{"compound": "Pd3LaSi", "space_group": "No. 99", "method": "r2SCAN", "remark": "metallic, and in good metals electrons carry most of the heat", "electronic thermal conductivity by Wiedemann Franz at 300 K [W/(m K)]": 20, "bulk over shear modulus": 3.56, "longitudinal sound speed [km/s]": 4.41, "transverse sound speed [km/s]": 1.99, "mean sound speed [km/s]": 2.25, "Debye temperature [K]": 252, "minimum lattice thermal conductivity [W/(m K)]": 0.66}
{"compound": "CuScSi", "space_group": "No. 62", "method": "r2SCAN", "remark": "metallic, and in good metals electrons carry most of the heat", "electronic thermal conductivity by Wiedemann Franz at 300 K [W/(m K)]": 15, "bulk over shear modulus": 1.77, "longitudinal sound speed [km/s]": 6.60, "transverse sound speed [km/s]": 3.75, "mean sound speed [km/s]": 4.17, "Debye temperature [K]": 497, "minimum lattice thermal conductivity [W/(m K)]": 1.3}
{"compound": "Ni2TaMg", "space_group": "No. 123", "method": "r2SCAN", "remark": "metallic, and in good metals electrons carry most of the heat", "electronic thermal conductivity by Wiedemann Franz at 300 K [W/(m K)]": 42, "bulk over shear modulus": 2.53, "longitudinal sound speed [km/s]": 4.49, "transverse sound speed [km/s]": 2.29, "mean sound speed [km/s]": 2.56, "Debye temperature [K]": 317, "minimum lattice thermal conductivity [W/(m K)]": 0.87}
{"compound": "PtBaSi3", "space_group": "No. 107", "method": "r2SCAN", "remark": "metallic, and in good metals electrons carry most of the heat", "electronic thermal conductivity by Wiedemann Franz at 300 K [W/(m K)]": 28, "bulk over shear modulus": 1.65, "longitudinal sound speed [km/s]": 4.98, "transverse sound speed [km/s]": 2.88, "mean sound speed [km/s]": 3.20, "Debye temperature [K]": 352, "minimum lattice thermal conductivity [W/(m K)]": 0.82, "observed": "Debye temperature = 370 K (polycrystal, calorimetric, low-temperature heat capacity)"}
{"compound": "LaCu2Ga3", "space_group": "P6/mmm", "method": "r2SCAN", "remark": "metallic, and in good metals electrons carry most of the heat", "electronic thermal conductivity by Wiedemann Franz at 300 K [W/(m K)]": 46, "bulk over shear modulus": 1.83, "longitudinal sound speed [km/s]": 4.69, "transverse sound speed [km/s]": 2.63, "mean sound speed [km/s]": 2.93, "Debye temperature [K]": 337, "minimum lattice thermal conductivity [W/(m K)]": 0.83}
{"compound": "Nb2TiSi2", "space_group": "No. 127", "method": "r2SCAN", "remark": "metallic, and in good metals electrons carry most of the heat", "electronic thermal conductivity by Wiedemann Franz at 300 K [W/(m K)]": 26, "bulk over shear modulus": 1.43, "longitudinal sound speed [km/s]": 7.72, "transverse sound speed [km/s]": 4.64, "mean sound speed [km/s]": 5.13, "Debye temperature [K]": 613, "minimum lattice thermal conductivity [W/(m K)]": 1.5}
{"compound": "W7Ti", "space_group": "No. 229", "method": "r2SCAN", "remark": "metallic, and in good metals electrons carry most of the heat", "electronic thermal conductivity by Wiedemann Franz at 300 K [W/(m K)]": 130, "bulk over shear modulus": 2.22, "longitudinal sound speed [km/s]": 5.19, "transverse sound speed [km/s]": 2.75, "mean sound speed [km/s]": 3.08, "Debye temperature [K]": 365, "minimum lattice thermal conductivity [W/(m K)]": 0.94}
{"compound": "antiperovskite CdNi3N", "method": "r2SCAN", "remark": "metallic, and in good metals electrons carry most of the heat", "electronic thermal conductivity by Wiedemann Franz at 300 K [W/(m K)]": 18, "bulk over shear modulus": 2.75, "longitudinal sound speed [km/s]": 5.78, "transverse sound speed [km/s]": 2.86, "mean sound speed [km/s]": 3.21, "Debye temperature [K]": 428, "minimum lattice thermal conductivity [W/(m K)]": 1.3}
{"compound": "Zn2Ir2LaB", "space_group": "No. 123", "method": "r2SCAN", "remark": "metallic, and in good metals electrons carry most of the heat", "electronic thermal conductivity by Wiedemann Franz at 300 K [W/(m K)]": 30, "bulk over shear modulus": 1.58, "longitudinal sound speed [km/s]": 5.05, "transverse sound speed [km/s]": 2.95, "mean sound speed [km/s]": 3.28, "Debye temperature [K]": 384, "minimum lattice thermal conductivity [W/(m K)]": 0.94}
{"compound": "V2GeC", "space_group": "No. 160", "method": "r2SCAN", "remark": "metallic, and in good metals electrons carry most of the heat", "electronic thermal conductivity by Wiedemann Franz at 300 K [W/(m K)]": 27, "bulk over shear modulus": 1.81, "longitudinal sound speed [km/s]": 7.26, "transverse sound speed [km/s]": 4.09, "mean sound speed [km/s]": 4.55, "Debye temperature [K]": 597, "minimum lattice thermal conductivity [W/(m K)]": 1.7}
{"compound": "NbAl5", "space_group": "P6322", "method": "r2SCAN", "remark": "metallic, and in good metals electrons carry most of the heat", "electronic thermal conductivity by Wiedemann Franz at 300 K [W/(m K)]": 12, "bulk over shear modulus": 2.22, "longitudinal sound speed [km/s]": 6.93, "transverse sound speed [km/s]": 3.67, "mean sound speed [km/s]": 4.11, "Debye temperature [K]": 485, "minimum lattice thermal conductivity [W/(m K)]": 1.2}
{"compound": "In3Pt2PdY3", "space_group": "No. 189", "method": "r2SCAN", "remark": "metallic, and in good metals electrons carry most of the heat", "electronic thermal conductivity by Wiedemann Franz at 300 K [W/(m K)]": 18, "bulk over shear modulus": 2.72, "longitudinal sound speed [km/s]": 4.07, "transverse sound speed [km/s]": 2.02, "mean sound speed [km/s]": 2.27, "Debye temperature [K]": 243, "minimum lattice thermal conductivity [W/(m K)]": 0.58}
{"compound": "Al4CoCa2Ge2", "space_group": "No. 139", "method": "r2SCAN", "remark": "metallic, and in good metals electrons carry most of the heat", "electronic thermal conductivity by Wiedemann Franz at 300 K [W/(m K)]": 22, "bulk over shear modulus": 1.40, "longitudinal sound speed [km/s]": 6.18, "transverse sound speed [km/s]": 3.74, "mean sound speed [km/s]": 4.13, "Debye temperature [K]": 463, "minimum lattice thermal conductivity [W/(m K)]": 1.1}
{"compound": "Tm2NiSn6", "space_group": "Cmmm", "method": "r2SCAN", "remark": "metallic, and in good metals electrons carry most of the heat", "electronic thermal conductivity by Wiedemann Franz at 300 K [W/(m K)]": 43, "bulk over shear modulus": 1.63, "longitudinal sound speed [km/s]": 3.86, "transverse sound speed [km/s]": 2.24, "mean sound speed [km/s]": 2.49, "Debye temperature [K]": 258, "minimum lattice thermal conductivity [W/(m K)]": 0.56}
{"compound": "Hf4CuAg", "space_group": "P4/mmm", "method": "r2SCAN", "remark": "metallic, and in good metals electrons carry most of the heat", "electronic thermal conductivity by Wiedemann Franz at 300 K [W/(m K)]": 18, "bulk over shear modulus": 2.13, "longitudinal sound speed [km/s]": 3.97, "transverse sound speed [km/s]": 2.14, "mean sound speed [km/s]": 2.38, "Debye temperature [K]": 264, "minimum lattice thermal conductivity [W/(m K)]": 0.63}
{"compound": "Pd6TaMg", "space_group": "No. 123", "method": "r2SCAN", "remark": "metallic, and in good metals electrons carry most of the heat", "electronic thermal conductivity by Wiedemann Franz at 300 K [W/(m K)]": 53, "bulk over shear modulus": 2.31, "longitudinal sound speed [km/s]": 4.87, "transverse sound speed [km/s]": 2.55, "mean sound speed [km/s]": 2.85, "Debye temperature [K]": 343, "minimum lattice thermal conductivity [W/(m K)]": 0.90}
{"compound": "YScB4", "space_group": "P6/mmm", "method": "r2SCAN", "remark": "metallic, and in good metals electrons carry most of the heat", "electronic thermal conductivity by Wiedemann Franz at 300 K [W/(m K)]": 62, "bulk over shear modulus": 1.00, "longitudinal sound speed [km/s]": 9.72, "transverse sound speed [km/s]": 6.36, "mean sound speed [km/s]": 6.97, "Debye temperature [K]": 931, "minimum lattice thermal conductivity [W/(m K)]": 2.5}
{"compound": "CuPt5Mg2", "space_group": "No. 139", "method": "r2SCAN", "remark": "metallic, and in good metals electrons carry most of the heat", "electronic thermal conductivity by Wiedemann Franz at 300 K [W/(m K)]": 73, "bulk over shear modulus": 2.32, "longitudinal sound speed [km/s]": 4.44, "transverse sound speed [km/s]": 2.32, "mean sound speed [km/s]": 2.60, "Debye temperature [K]": 315, "minimum lattice thermal conductivity [W/(m K)]": 0.84}
{"compound": "ordered Ta0.25Nb0.75", "space_group": "No. 225", "method": "r2SCAN", "remark": "metallic, and in good metals electrons carry most of the heat", "electronic thermal conductivity by Wiedemann Franz at 300 K [W/(m K)]": 40, "bulk over shear modulus": 4.62, "longitudinal sound speed [km/s]": 4.71, "transverse sound speed [km/s]": 1.93, "mean sound speed [km/s]": 2.18, "Debye temperature [K]": 248, "minimum lattice thermal conductivity [W/(m K)]": 0.69}
{"compound": "Ag2RuSc3", "space_group": "No. 123", "method": "r2SCAN", "remark": "metallic, and in good metals electrons carry most of the heat", "electronic thermal conductivity by Wiedemann Franz at 300 K [W/(m K)]": 49, "bulk over shear modulus": 2.49, "longitudinal sound speed [km/s]": 4.87, "transverse sound speed [km/s]": 2.49, "mean sound speed [km/s]": 2.79, "Debye temperature [K]": 313, "minimum lattice thermal conductivity [W/(m K)]": 0.78}
{"compound": "In2Rh3Mg", "space_group": "No. 164", "method": "r2SCAN", "remark": "metallic, and in good metals electrons carry most of the heat", "electronic thermal conductivity by Wiedemann Franz at 300 K (PBEsol) [W/(m K)]": 160, "bulk over shear modulus": 2.03, "longitudinal sound speed [km/s]": 5.20, "transverse sound speed [km/s]": 2.83, "mean sound speed [km/s]": 3.16, "Debye temperature [K]": 374, "minimum lattice thermal conductivity [W/(m K)]": 0.96}
{"compound": "NiAs-type niobium(II) sulfide", "space_group": "No. 194", "method": "r2SCAN", "remark": "metallic, and in good metals electrons carry most of the heat", "electronic thermal conductivity by Wiedemann Franz at 300 K (PBEsol) [W/(m K)]": 21, "bulk over shear modulus": 1.82, "longitudinal sound speed [km/s]": 6.99, "transverse sound speed [km/s]": 3.94, "mean sound speed [km/s]": 4.38, "Debye temperature [K]": 522, "minimum lattice thermal conductivity [W/(m K)]": 1.3}
{"compound": "AlPd6Se2", "space_group": "No. 107", "method": "r2SCAN", "remark": "metallic, and in good metals electrons carry most of the heat", "electronic thermal conductivity by Wiedemann Franz at 300 K [W/(m K)]": 9.2, "bulk over shear modulus": 3.81, "longitudinal sound speed [km/s]": 4.23, "transverse sound speed [km/s]": 1.86, "mean sound speed [km/s]": 2.11, "Debye temperature [K]": 244, "minimum lattice thermal conductivity [W/(m K)]": 0.67}
{"compound": "Mn2Ge", "space_group": "No. 189", "method": "r2SCAN", "remark": "metallic, and in good metals electrons carry most of the heat", "electronic thermal conductivity by Wiedemann Franz at 300 K (PBEsol) [W/(m K)]": 19, "bulk over shear modulus": 1.95, "longitudinal sound speed [km/s]": 5.38, "transverse sound speed [km/s]": 2.97, "mean sound speed [km/s]": 3.31, "Debye temperature [K]": 408, "minimum lattice thermal conductivity [W/(m K)]": 1.1}
{"compound": "Sc2Y2O", "space_group": "No. 123", "method": "r2SCAN", "remark": "metallic, and in good metals electrons carry most of the heat", "electronic thermal conductivity by Wiedemann Franz at 300 K [W/(m K)]": 12, "bulk over shear modulus": 1.50, "longitudinal sound speed [km/s]": 5.51, "transverse sound speed [km/s]": 3.27, "mean sound speed [km/s]": 3.62, "Debye temperature [K]": 386, "minimum lattice thermal conductivity [W/(m K)]": 0.86}
{"compound": "Zr3C2", "space_group": "No. 12", "method": "r2SCAN", "remark": "metallic, and in good metals electrons carry most of the heat", "electronic thermal conductivity by Wiedemann Franz at 300 K [W/(m K)]": 32, "bulk over shear modulus": 1.48, "longitudinal sound speed [km/s]": 7.01, "transverse sound speed [km/s]": 4.18, "mean sound speed [km/s]": 4.63, "Debye temperature [K]": 550, "minimum lattice thermal conductivity [W/(m K)]": 1.4}
{"compound": "TiHfSi", "space_group": "No. 129", "method": "r2SCAN", "remark": "metallic, and in good metals electrons carry most of the heat", "electronic thermal conductivity by Wiedemann Franz at 300 K [W/(m K)]": 22, "bulk over shear modulus": 1.79, "longitudinal sound speed [km/s]": 5.53, "transverse sound speed [km/s]": 3.13, "mean sound speed [km/s]": 3.48, "Debye temperature [K]": 402, "minimum lattice thermal conductivity [W/(m K)]": 0.99}
{"compound": "AlCu", "space_group": "No. 141", "method": "r2SCAN", "remark": "metallic, and in good metals electrons carry most of the heat", "electronic thermal conductivity by Wiedemann Franz at 300 K [W/(m K)]": 110, "bulk over shear modulus": 4.59, "longitudinal sound speed [km/s]": 5.35, "transverse sound speed [km/s]": 2.20, "mean sound speed [km/s]": 2.49, "Debye temperature [K]": 314, "minimum lattice thermal conductivity [W/(m K)]": 0.97}
{"compound": "Ru3Mo", "space_group": "No. 25", "method": "r2SCAN", "remark": "metallic, and in good metals electrons carry most of the heat", "electronic thermal conductivity by Wiedemann Franz at 300 K [W/(m K)]": 44, "bulk over shear modulus": 1.85, "longitudinal sound speed [km/s]": 6.79, "transverse sound speed [km/s]": 3.80, "mean sound speed [km/s]": 4.23, "Debye temperature [K]": 523, "minimum lattice thermal conductivity [W/(m K)]": 1.4}
{"compound": "RhTa5", "space_group": "No. 123", "method": "r2SCAN", "remark": "metallic, and in good metals electrons carry most of the heat", "electronic thermal conductivity by Wiedemann Franz at 300 K [W/(m K)]": 35, "bulk over shear modulus": 3.39, "longitudinal sound speed [km/s]": 4.36, "transverse sound speed [km/s]": 2.01, "mean sound speed [km/s]": 2.26, "Debye temperature [K]": 261, "minimum lattice thermal conductivity [W/(m K)]": 0.70}
{"compound": "RuYSi", "space_group": "No. 62", "method": "r2SCAN", "remark": "metallic, and in good metals electrons carry most of the heat", "electronic thermal conductivity by Wiedemann Franz at 300 K [W/(m K)]": 10, "bulk over shear modulus": 2.51, "longitudinal sound speed [km/s]": 5.59, "transverse sound speed [km/s]": 2.85, "mean sound speed [km/s]": 3.19, "Debye temperature [K]": 364, "minimum lattice thermal conductivity [W/(m K)]": 0.92}
{"compound": "Cu2Sb-type manganese aluminum germanide", "method": "r2SCAN", "remark": "metallic, and in good metals electrons carry most of the heat", "electronic thermal conductivity by Wiedemann Franz at 300 K (PBEsol) [W/(m K)]": 17, "bulk over shear modulus": 1.53, "longitudinal sound speed [km/s]": 5.98, "transverse sound speed [km/s]": 3.53, "mean sound speed [km/s]": 3.92, "Debye temperature [K]": 474, "minimum lattice thermal conductivity [W/(m K)]": 1.2}